First-principles data

At the CAM-B3LYP level, CaRbH2F [No. 123] shows a wavenumber of the lowest-lying optical phonon at the Brillouin zone centre (negative if imaginary) of 64.74 1/cm.
According to SG4, VTa3Hf2C6 [No. 156] has a heat of formation of -0.77 eV atom⁻¹.
According to GGA-PBEsol, PtRb2Se2 [No. 71] has a static dielectric constant κ of 9.7.
According to HSE, PtCuCa2N [No. 123] has a K_0 of 83 GPa.
According to DD-r²SCANH, chalcostibite copper antimony disulfide has a theoretical E_g^dir of 1.470 eV. When CuSbS2 (Pnma) is measured, the smallest direct gap is 1.45 eV (powder, diffuse reflectance).
According to DD-RSH-CAM, PbSnCl4 [No. 2] has a theoretical E_g^dir of 4.816 eV.
At the HSE level, Lu2RuNi3 [R-3m] shows an average volume per atom of 15.1 A^3/atom.
According to HSEsol+SOC, InAlGa2As3Sb [No. 8] ((100) biaxial strain, ε_∥ = +2%, ε_⊥ = 0) has a theoretical E_g^dir of 0.626 eV, an E(ε) − E(0) of 10.22 meV/atom and a half-trace of the in-plane stress tensor (compression negative) of 3.120 GPa.
According to r²SCAN, CsZnBiF6 [P312] has an average volume per atom of 20.9 A^3/atom.
At the r²SCAN level, SnCoFeCr [No. 216] (remark: doubtful: the cells may be in different spin or electronic states, so their differences needn't come from the stated change) shows a total magnetic moment per atom of 1.99 μB per atom.
According to rMS-RPBEl, LuNbO4 [Cmc21] has a heat of formation of -2.88 eV atom⁻¹.
According to MACE-MPA-0 (machine-learned potential), MgZn5S2Se4 [Cm] (-0.5% uniaxial strain along [001]) has an E(ε) − E(0) of 0.164 meV/atom and a uniaxial stress σ (positive in tension) of -0.457 GPa.
At the GGA-PBEsol level, Cd3AgLa2 [No. 187] shows a K_0 of 57 GPa.
At the HSE level, GaAl3In2Zn2Sr2 [No. 5] shows a theoretical band gap of 0.00 eV.
According to HSE, LiGeSb [No. 186] has a theoretical band gap of 0.00 eV.
According to GGA-PBEsol, Ga2AgHf3 [No. 123] has an average volume per atom of 18.0 A^3/atom.